| crystal | space group | system | functional | remark | result | lab value |
|---|---|---|---|---|---|---|
| WTiO$_4$ | #65 | - | vdW-DF-C09 | - | mean atomic volume 11 A^3/atom | - |
| Ge4C | Imma | - | PET-MAD-S 1.6 (machine-learned potential) | without LO-TO splitting | top zone-centre optical mode 636 cm-1 | - |
| YAl$_3$N$_4$ | #156 | - | DFT-r2SCAN | - | electron effective mass m* 0.34 m₀ | - |
| BaNCTeCl | #11 | - | DFT-PBE | - | mass density 3.809 g/cm3; mean nearest-neighbour distance 2.084 Å; cell length a 6.048 Å; lattice parameter b 4.657 Å; lattice constant c 10.25 Å; angle β between the conventional lattice vectors a and c 99.80 deg | - |
| matlockite-type SrFCl | #129 | - | DFT-HSE06 | - | computed direct band gap 7.380 eV | - |
| Ag$_2$CuIn | #156 | -0.75% (0001) biaxial strain | PET-MAD-S 1.6 (machine-learned potential) | - | mean atomic volume 17 A^3/atom | - |
| SrTiO$_3$ | #160 | - | MACE-MPA-0 (machine-learned potential) | without LO-TO splitting | top zone-centre optical mode 546 cm-1 | SrTiO3 (cubic perovskite, Pm-3m): highest zone-centre phonon = 544 cm⁻¹ (single crystal, 300 K, infrared ellipsometry) |
| γ-Zn$_3$P$_2$O$_8$ | - | - | DFT-PBEsol | - | minimum first-shell distance around Zn 1.935 Å; longest Zn bond length in the first coordination shell 2.225 Å | - |
| Li$_2$BiSbO$_4$ | #51 | - | SevenNet-l3i5 (machine-learned potential) | without LO-TO splitting | top zone-centre optical mode 512 cm-1 | - |
| GdFePt | #74 | - | DFT-r2SCAN | - | net magnetic moment μ 3.2 Bohr magnetons per atom | - |
| EuY2S4 | I-42d | - | PBE+U | - | highest spin magnetic moment among all atomic sites 6.710 Bohr magnetons | - |
| CaMgCo$_2$Al$_8$ | #65 | +2% (001) biaxial strain | DFT-PBE | - | longest Co bond length in the first coordination shell 2.537 Å; lattice strain perpendicular to the (001) planes -2.125 % | - |
| MoReS$_3$Se | #156 | - | DFT-PBE | - | net magnetic moment μ 0.0 Bohr magnetons per atom | - |
| wurtzite GaP | #186 | - | DFT (LDA) | - | mean atomic volume 20 A^3/atom | GaP (F-43m): volume = 20.24 Å³/atom (diffraction) |
| Ba$_3$ZrTi$_2$O$_9$ | #65 | uniaxially strained by +3% along [100] | rigid-ion Morse (force field) | - | E(ε) − E(0) 9.216 meV/atom; uniaxial stress (tension positive) 7.184 GPa | - |
| Hf$_3$Zr$_4$Sn | #25 | under uniaxial strain of +4.5% in the [001] direction, other dimensions fixed | MACE-MPA-0 (machine-learned potential) | - | E(ε) − E(0) 18.20 meV/atom; uniaxial stress (tension positive) 5.599 GPa | - |